Formula; Space group; Case; Theory; Remark; Mean atomic volume [Å³/atom]; observed
ordered LiTa0.75Nb0.25O3; #229; -; PBEsol; -; 12.0; -
LiGa6Al; #123; pressure: 10 GPa; PBEsol; -; 14.6; -
Rh5Al3; #65; -; PBEsol; -; 13.4; -
AsS2; #12; -; optPBE-vdW; -; 24.4; -
TaFeAs; P-62m; -; MS1; doubtful: it relaxed to a cell whose proportions differ from the given one's by over 8%; 14.1; -
ordered SnS0.2Se1.6Te0.2; #156; -; r2SCAN+D3(BJ); -; 26.5; -
CeNiAl; #189; -; SevenNet-l3i5 (machine-learned potential); -; 18.5; -
Ti (titanium); #225; -; GFN1-xTB (tight binding); -; 18.3; Ti (P63/mmc): volume 17.64 Å³/atom (diffraction)